Calculated properties

At the HSE06 level, Ag2CaPbBr6 in R3 (on the lattice of Na2CaPbBr6) shows a calculated smallest direct gap of 3.971 eV.
At the DD-RSH-CAM level, GaKS₄Sn in No. 82 shows a calculated smallest direct gap of 4.405 eV. When GaKS4Sn (cubic, Pa-3) is measured, the band gap is 2.1 eV.
At the vdW-DF2 level, CsO₂Sc in No. 166 shows a calculated smallest direct gap of 2.774 eV.
At the DD-r²SCANH level, MgSSeZn in No. 25 (at p = 2 GPa) shows a calculated smallest direct gap of 3.894 eV.
At the HSE06 level, NaCl-type MgSe (-4.5% axial strain along [111] at fixed cross-section) shows a calculated smallest direct gap of 3.525 eV. Measurements on unstrained MgSe (zincblende, F-43m) find a band gap of 4.0 eV.
At the DSH+SOC level, S₅SeZr₃ in No. 146 shows a calculated smallest direct gap of 2.215 eV.
At the PBE0 level, zinc-blende CdSe in F-43m (+1.5% uniaxial strain along [110]) shows a calculated smallest direct gap of 2.090 eV, an energy relative to the unstrained cell of 0.940 meV/atom and a uniaxial stress, positive in tension of 0.695 GPa. When unstrained CdSe (sphalerite, F-43m) is measured, the band gap is 1.7 eV (300 K, direct).
At the rev-vdW-DF2 level, Rb4HCl2Br in P2/m shows a calculated smallest direct gap of 3.615 eV.
At the rVV10 level, Bi₂BrISe₂ in No. 6 shows a calculated smallest direct gap of 1.172 eV.
At the PBEsol level, LaPdSb in F-43m shows a calculated smallest direct gap of 1.016 eV.
According to evGW0@r²SCAN, Al₃As₆Ga₄P in No. 160 has a calculated smallest direct gap of 2.065 eV.
According to TPSSh, wurtzite AlN (biaxially strained by -1.2% in the (101̄0) plane) has a calculated smallest direct gap of 5.164 eV. When unstrained AlN (wurtzite, P63mc) is measured, the band gap is 6.1 eV (0 K).
According to PBEsol, BaPdO3 in P63mc (+2.4% uniaxial strain along [11-20]) has a calculated smallest direct gap of 1.723 eV.
According to HSE06, ilmenite-type ZnSnO3 in R-3 (+1.2% uniaxial strain along [0001]) has a calculated smallest direct gap of 3.464 eV, an energy relative to the unstrained cell of 0.942 meV/atom and a uniaxial stress, positive in tension of 2.219 GPa. In the lab, unstrained ZnSnO3 (R-3) shows an optical gap of 3.7 eV (at an unstated temperature, by optical absorption).
At the rev-vdW-DF2 level, I₆PdSe₂ in No. 2 (at p = 4 GPa) shows a calculated smallest direct gap of 0.303 eV.
At the PBEsol+D3(BJ) level, ordered CdSe₀.₇₅Te₀.₂₅ in No. 156 (remark: doubtful: the gap is so narrow that the bands may be crossed or inverted) shows a calculated smallest direct gap of 0.030 eV.